| formula | symmetry | experimental value | functional | result |
|---|---|---|---|---|
| V2CoB2 | P4/mbm | - | r²SCAN | mean net atomic charge of V from Bader analysis 1.22 e; mean net atomic charge of Co from Bader analysis -0.25 e; mean net atomic charge of B from Bader analysis -1.09 e |
| K3TmY2S6 | C2/m | - | r²SCAN+rVV10 | principal EFG component V_zz at the Y site 2.05 ×10²¹ V/m²; electric field gradient asymmetry η at the yttrium nucleus 0.00 |
| tetragonal ordered Ti2Ga0.5Al2.5 | P4/m | - | r²SCAN | mean imaginary dielectric constant ε₂ due to interband transitions at wavelengths of 800 to 2500 nm 37 |
| orthorhombic SmCoGa4 | Cmcm | - | r²SCAN | density of states at the Fermi level 0.32 per eV per atom |
| Ba2InO3F | P4/nmm | band gap = 4.28 eV (powder, diffuse reflectance) | GW (G0W0 from r²SCAN) | theoretical E_g 4.2 eV |
| orthorhombic LaSnSb2 | C222_1 | - | r²SCAN+rVV10 | plasma energy 3.22 eV; v_F,rms 4.38 ×10⁵ m/s; bulk resistivity × electron mean free path 26.0 ×10⁻¹⁶ Ω m²; smallest principal plasma frequency 1.56 eV; max. plasma freq. 4.08 eV; ρλ product along the best axis 16.4 ×10⁻¹⁶ Ω m² |
| tetragonal TaCo2Cu | P4/mmm | - | r²SCAN | Ta-5d N(E_F) per eV per Ta atom 0.17; Co-3d N(E_F) per eV per Co atom 0.090; Cu-3d N(E_F) per eV per Cu atom 0.047 |
| orthorhombic YGe2 | Cmmm | - | r²SCAN | shear modulus μ 42.2 GPa; Young's modulus (Y) 107 GPa; Poisson's ratio ν 0.27; crystallographic density D_x 6.03 g/cm^3; hydrostatic bulk modulus 76.0 GPa; A_U 1.7 |
| tetragonal HfZr2Ni4Bi2Sb2 | I-42m | - | r²SCAN | Hf 5d PDOS per atom integrated over occupied states 3.1; centre of gravity of the occupied Hf 5d states with respect to the top of the valence band -2.29 eV; Zr 4d PDOS per atom integrated over occupied states 3.2; centre of gravity of the occupied Zr 4d states with respect to the top of the valence band -2.24 eV; Ni 3d PDOS per atom integrated over occupied states 8.9; centre of gravity of the occupied Ni 3d states with respect to the top of the valence band -1.87 eV |
| RbKFe4S6 | Amm2 | - | r²SCAN | largest sphere-integrated spin magnetic moment 3.08 μB; min E(other magnetic orders) − min E(altermagnetic orders) -0.8 meV per magnetic atom |
| Na2CdPt2O6 | C2/m | - | r²SCAN | valence-band hole effective mass at an angle of 2° to a 1.8 m0; hole effective mass along the b axis 2.0 m0; m* of holes at 2° from the normal to (001) 8.0 m0 |
| trigonal ordered Ge0.125Si0.875O2 | P3_121 | - | r²SCAN | mean net atomic charge of Ge from Bader analysis 2.61 e; mean net atomic charge of Si from Bader analysis 3.36 e; mean net atomic charge of O from Bader analysis -1.63 e |